First-principles data

Q: What does SevenNet-l3i5 (machine-learned potential) give for ordered In₀.₆₂₅Al₀.₃₇₅N (C2/m) ((010)-plane biaxial strain: +1%)?
A: The volume is 11.5 Å³/atom.

As measured, NiSe (P63/mmc) has a volume of 15.55 Å³/atom (diffraction).
Task: estimate the DFT-r2SCAN result for hexagonal nickel selenide (P6₃/mmc).
Answer: volume 15.2 Å³/atom

Task: estimate the PET-OMAD-S (machine-learned potential) result for ordered Ge₂.₅Si₀.₅N₄ (Pm) ((100)-plane biaxial strain: +2%).
Answer: volume 12.3 Å³/atom

In the lab, unstrained ZnAu (Pm-3m) shows a volume of 15.58 Å³/atom (diffraction).
Task: estimate the PET-MAD-S 1.6 (machine-learned potential) result for B2 ZnAu (Pm3̄m) ((001)-plane biaxial strain: -1%).
Answer: volume 15.6 Å³/atom

In experiments on Fe3Si (Fm-3m), the volume is 11.34 Å³/atom (diffraction).
Q: What does DFT-r2SCAN give for Fe₃Si (triiron silicide) (Pm3̄m)?
A: The volume is 11.6 Å³/atom.

Q: What does GFN1-xTB (tight binding) give for ordered Ge₀.₂₅Si₀.₇₅ (P3m1) (-0.8% uniaxial strain parallel to [0001])?
A: The volume is 22.5 Å³/atom.

In the lab, Cu2CdSnSe4 (I-42m) at ambient pressure shows a volume of 24.26 Å³/atom (diffraction).
Q: What does PET-OMat-S (machine-learned potential) give for stannite copper cadmium tin selenide (I4̄2m) (at 2 GPa)?
A: The volume is 24.5 Å³/atom.

Task: estimate the DFT-PBEsol result for AlY₄N₅ (I4/mmm).
Answer: volume 13.4 Å³/atom

Task: estimate the PET-MAD-S 1.6 (machine-learned potential) result for VHfN₂ (P6̄m2).
Answer: volume 10.0 Å³/atom

In experiments on Mg2Si (Fm-3m), the volume is 21.22 Å³/atom (diffraction).
Task: estimate the DFT-PBE result for antifluorite magnesium silicide.
Answer: volume 21.4 Å³/atom

Task: estimate the PET-OMat-S (machine-learned potential) result for ordered W₀.₅Mo₀.₅N (Pmm2) ((010)-plane biaxial strain: +1.5%).
Answer: volume 10.4 Å³/atom

In experiments on MnNi (Pm-3m), the volume is 13.23 Å³/atom (diffraction).
Task: estimate the DFT-r2SCAN result for B2 MnNi.
Answer: volume 12.4 Å³/atom

Q: What does PBE+D3(BJ) give for MoReTe4 (Cm) (-1.5% uniaxial strain along [010])?
A: The volume is 24.4 Å³/atom.

Task: estimate the GFN1-xTB (tight binding) result for ordered GaP₀.₈₇₅As₀.₁₂₅ (R3) ((0001)-plane biaxial strain: -2%).
Answer: volume 20.5 Å³/atom

Q: What does DFT-PBE give for CSiO₄ (F222)?
A: The volume is 10.7 Å³/atom.

In experiments on unstrained BaCl2 (Fm-3m), the volume is 32.95 Å³/atom (diffraction).
Task: estimate the MACE-MPA-0 (machine-learned potential) result for cubic barium chloride (Fm3̄m) (+1% uniaxial strain parallel to [001]).
Answer: volume 34.3 Å³/atom

Q: What does SevenNet-0 (machine-learned potential) give for Ti₂ZrHfO₈ (Cmm2)?
A: The volume is 11.8 Å³/atom.

Task: estimate the DFT-PBEsol result for PbSiC₂ (R3m).
Answer: volume 14.0 Å³/atom

Measurements on NiSi (Pnma) find a volume of 12.10 Å³/atom (diffraction).
Task: estimate the SevenNet-l3i5 (machine-learned potential) result for MnP-type nickel monosilicide (Pnma).
Answer: volume 12.2 Å³/atom

Task: estimate the MS2 result for InBN₂ (P3m1).
Answer: volume 10.3 Å³/atom

Q: What does EAM (force field) give for AlCu₃Ni₂ (Pm) ((001)-plane biaxial strain: -2.4%)?
A: The volume is 11.8 Å³/atom.

Q: What does PET-OMAD-S (machine-learned potential) give for ordered Hf₀.₆₂₅Zr₀.₃₇₅N (Cm) (-2% uniaxial strain parallel to [010])?
A: The volume is 11.4 Å³/atom.

Q: What does DFT-PBE give for GaSc2AlB2N6 (Cm) (+2% uniaxial strain along [100])?
A: The volume is 10.6 Å³/atom.

Experimentally, NbC (Fm-3m) has a volume of 11.16 Å³/atom (diffraction).
Task: estimate the RPBE result for rock-salt NbC (Fm-3m).
Answer: volume 11.4 Å³/atom

Q: What does PET-OMat-S (machine-learned potential) give for InCu₂Sb (P4/mmm)?
A: The volume is 18.6 Å³/atom.

Task: estimate the DFT-r2SCAN result for In₄P₂AsSb (C2).
Answer: volume 28.6 Å³/atom

Q: What does MACE-MPA-0 (machine-learned potential) give for ZnLiC₁₂ (P6/mmm) (remark: doubtful: it relaxed to a cell whose proportions differ from the given one's by over 8%)?
A: The volume is 12.0 Å³/atom.

Task: estimate the SevenNet-0 (machine-learned potential) result for Cd3F2Br4 (I4/mmm) (+2.4% biaxial strain in the (001) plane).
Answer: volume 32.7 Å³/atom

Q: What does DFT-r2SCAN give for AlIn₅N₆ (Pmm2)?
A: The volume is 14.6 Å³/atom.

Q: What does SevenNet-l3i5 (machine-learned potential) give for Cr5P4I4 (P3m1) (+3% biaxial strain in the (0001) plane)?
A: The volume is 24.8 Å³/atom.

Q: What does PBE+U give for Ru₂FePtO₆ (Cmmm)?
A: The volume is 11.6 Å³/atom.

Q: What does MACE-MPA-0+D3(BJ) (machine-learned potential) give for HgCdBr₂I₂ (P4̄m2) ((001)-plane biaxial strain: +3%)?
A: The volume is 37.4 Å³/atom.